Calculated properties

When double perovskite IrMgPr2O6 is calculated with r2SCAN meta-GGA, the E_form is -2.71 eV atom⁻¹. When MoCsF4 (P4/mmm) is calculated with r2SCAN linear response, mean field, the T_N^MFA (linear response) is 358 K. We ran r2SCAN meta-GGA on CuSi2BN4 (I-42m) and found that its calculated bandgap energy is 2.73 eV. When HgNaSb (P4/nmm) is calculated with r2SCAN meta-GGA, the volumetric mass density is 6.89 g/cm^3, the cohesive energy is 1.63 eV atom⁻¹ and the D(EF) is 0.25 per eV per atom. We ran r2SCAN meta-GGA on WNbAlO7 (R3) and found that its magnetization M is 0.00 μB/atom. When CsRb3Br6 (I4mm) is calculated with r2SCAN+rVV10, the magnetization M is 0.00 μB/atom. We ran DFT (PBE) on Ba2GeSe4 (P21/m) and found that its mean atomic volume is 32.2 Å3/atom. Experimentally, it has a volume of 30.72 Å³/atom (diffraction). When Rb2CrCl4 (Cmce) is calculated with r2SCAN+rVV10 fit to orders, the magnon band width W_mag (fit to spin configurations) is 127 meV and the paramagnetic Curie temperature θp by total-energy mapping of magnetic orders is 491 K. Measurements on it find a Curie-Weiss temperature of 92 K (orthorhombically distorted K2NiF4 type). We ran r2SCAN+U on Co2Na2K3F12 (Cm) and found that its volumetric mass density is 3.09 g/cm^3 and its energy relative to competing phases is 19 meV per atom. We ran r2SCAN meta-GGA on InPt2Np2 (P4/mbm) and found that its mean atomic volume is 22.8 Å3/atom. We ran r2SCAN with independent particles and G0W0's gap, at 589 nm on Li4ZrTiO6 (C2) (gap: G0W0, wavelength: 589, thickness: 500) and found that its n at 589 nm (for ħω < direct Eg) is 2.00 and its refractive-index anisotropy Δn at 589 nm (when below the direct energy gap) is 0.083. When ScAu3Cl6 (C2/m) is calculated with r2SCAN+rVV10, the volumetric mass density is 5.93 g/cm^3, the energy relative to competing phases is 57 meV per atom and the cohesive energy is 3.49 eV atom⁻¹.